DFT results

TiCo4Pt (F-43m); EAM (force field) (remark: without LO-TO splitting); highest Γ-point phonon frequency 446 cm⁻¹
SiO$_2$ (No. 20), pressure: 6 GPa; r2SCAN (remark: without LO-TO splitting); highest Γ-point phonon frequency 1286 cm⁻¹; vs measured: SiO2 (P42/mnm) at ambient pressure: highest zone-centre phonon = 966.2 cm⁻¹ (Raman)